First-principles data

AuCrZr2 [Fm-3m, No. 225]
functional: HSE
Poisson's ratio νH in the Hill approximation: 0.366
vL (polycrystal): 4.571 km/s
polycrystalline shear wave velocity: 2.099 km/s
θD^el: 267.4 K

C2Nb4SiSn [P-6m2, No. 187], on the lattice of Hf4C2SiSn
functional: HSE
DOS near EF (about ±0.2 eV): 0.437 states/eV per atom

Hg6Te7Zn [R3m, No. 160]
functional: r2SCAN+D4
remark: doubtful: it includes the strain energy of another functional's geometry
formation enthalpy: -0.22 eV/atom

B2CdO6Pb [R-3, No. 148]
functional: GGA-PBEsol
mean atomic volume: 11.3 Å³/atom

strontium bromide iodide [Pnma, No. 62]
functional: GGA-PBEsol
calculated Eg: 3.43 eV
measured: optical gap 5.7 eV (78 K)

HgS5Zn4 [I-4, No. 82], +1.6% biaxial strain in the (001) plane
functional: GGA-PBEsol
mean atomic volume: 20.5 Å³/atom

As4Se3SBr4 [Cm]
functional: r2SCAN+D3(BJ)
formation enthalpy: -0.39 eV/atom

AsP2S3Sc6 [C2/m, No. 12]
functional: HSE
calculated Eg: 0.00 eV

CaCd2Ga2N4 [Cm]
functional: GGA-PBEsol
remark: without LO-TO splitting
highest optical phonon frequency at Γ: 682 1/cm

H6Mo5W [P-62m, No. 189]
functional: HSE
vL (polycrystal): 6.886 km/s
polycrystalline shear wave velocity: 3.864 km/s
θD^el: 625.3 K

Al2GaInO6 [R3m, No. 160]
functional: N12
⟨ε∞⟩: 3.664
static refractive index n(0) averaged over directions: 1.914
birefringence n∥ − n⊥ relative to the optic axis: -0.036

O2Y [Immm, No. 71]
functional: GGA-PBEsol
calculated Eg: 3.14 eV

SnVZr [I4/mmm, No. 139]
functional: r2SCAN+SOC
formation enthalpy: -0.34 eV/atom

MoSeTe [P-3m1, No. 164]
functional: r2SCAN+rVV10
lowest zone-centre optic mode frequency (negative when imaginary): 20.61 1/cm

PbSi6Sn [P-42m, No. 111]
functional: PET-OMAD-S (machine-learned potential)
formation enthalpy: 0.20 eV/atom

PdAg [Pmma]
functional: HSE
remark: doubtful: it includes the strain energy of another functional's geometry
formation enthalpy: -0.09 eV/atom